Q: What does r2SCAN meta-GGA give for MnAl3Ge [P1, #1]?
A: The atomic volume is 15.4 Å^3/atom.

Task: estimate the r2SCAN+rVV10 result for RuTa2O7 [Pnna, #52].
Answer: atomic volume 11.5 Å^3/atom

Task: estimate the r2SCAN+U+rVV10 result for Cu2GeO4 [I41/a].
Answer: atomic volume 11.5 Å^3/atom

Task: estimate the r2SCAN meta-GGA result for BaHfWO6 [P-1, #2].
Answer: atomic volume 16.0 Å^3/atom

Task: estimate the r2SCAN meta-GGA result for Ge2Si [P-1].
Answer: atomic volume 21.8 Å^3/atom

Q: What does r2SCAN+rVV10 give for TiO(NO3)2 [I-4, #82]?
A: The atomic volume is 15.6 Å^3/atom.

Task: estimate the r2SCAN+rVV10 result for Pb2TiO6 [C2/c, #15].
Answer: atomic volume 12.8 Å^3/atom

When SrCO3 (Pnma) is measured, the volume is 12.84 Å³/atom (diffraction).
Task: estimate the r2SCAN meta-GGA result for calcite-type SrCO3 [R-3c, #167].
Answer: atomic volume 14.4 Å^3/atom

Task: estimate the r2SCAN meta-GGA result for YScF6 [P21/m, #11].
Answer: atomic volume 11.5 Å^3/atom

Q: What does r2SCAN+rVV10 give for GeV3OS4 [P-1, #2]?
A: The atomic volume is 16.6 Å^3/atom.

Q: What does HSE06 hybrid DFT give for KAl23O34 [Amm2, #38]?
A: The atomic volume is 10.6 Å^3/atom.

Q: What does r2SCAN meta-GGA give for Ba2(AsO4)F [C2/m, #12]?
A: The atomic volume is 16.7 Å^3/atom.